DFT results

CoPd3 (Pm-3m) / r2SCAN + spin-orbit coupling / spin part of the magnetisation: 0.62 T [experimental value: CoPd3 (alloy, Fm-3m): saturation moment per atom = 0.85 μB (magnetic induction)]